DFT results

GaBN2 (space group P-6m2), pressure: 4 GPa / HSE06+D3 / theoretical direct gap Eg,dir 2.916 eV
C4O2Se4 (space group P2_1/c), +1.5% (010) biaxial strain, out-of-plane dimension fixed / r2SCAN+D4 / theoretical direct gap Eg,dir 2.789 eV
Ba3V2O8 (space group R-3m), +2% (0001) biaxial strain, out-of-plane dimension fixed / GW (G0W0@r2SCAN) / theoretical direct gap Eg,dir 6.415 eV; vs measured: unstrained Ba3V2O8 (rhombohedral, R-3m): optical gap 4.0 eV (fundamental absorption boundary, optical absorption)
In7GaSe4S4 (space group P3m1), -1.5% (0001) biaxial strain / rev-vdW-DF2 / theoretical direct gap Eg,dir 0.644 eV
β-GaS, shear strain of +6.75% between the [11-20] and [1-100] directions / r2SCAN+D3(BJ) / theoretical direct gap Eg,dir 2.168 eV; vs measured: unstrained GaS (P63/mmc): smallest direct gap 3.05 eV
CsGeO6Br (space group P312) / DFT-HSE06 / theoretical direct gap Eg,dir 3.862 eV
Na2Ba2UO2S4 (space group P-1) / DFT-HSE06 / theoretical direct gap Eg,dir 2.769 eV / directional harmonic mean hole mass ⟨1/mh*⟩⁻¹ 1.893 mₑ
Ca4Mg2As2BiSb (space group Cm), -0.5% uniaxial strain parallel to [001] / DFT-r2SCAN / theoretical direct gap Eg,dir 1.370 eV
scheelite LuVO4, -3.6% (110) biaxial strain / DFT-HSE06 / theoretical direct gap Eg,dir 3.841 eV; vs measured: unstrained LuVO4 (I41/amd): band gap 3.8 eV (single crystal)
C2N2Se (space group Pbca) / HSE06+D3(BJ) / theoretical direct gap Eg,dir 4.665 eV / directional harmonic mean hole mass ⟨1/mh*⟩⁻¹ 1.865 mₑ
PtSCl2 (space group P-1) / r2SCAN+rVV10 / theoretical direct gap Eg,dir 2.107 eV
LuAgOSe (space group P4/nmm) / DSH / theoretical direct gap Eg,dir 2.175 eV
PbCl2F (space group I4/mmm) / B1WC / theoretical direct gap Eg,dir 2.340 eV
CaAlNO (space group Pca2_1) / HSE12 / theoretical direct gap Eg,dir 3.920 eV
SO2 (space group Aea2), -1% uniaxial strain parallel to [010] / B1WC / theoretical direct gap Eg,dir 5.014 eV
Zr2SnSSe5 (space group Cm) / M06-HF / theoretical direct gap Eg,dir 5.391 eV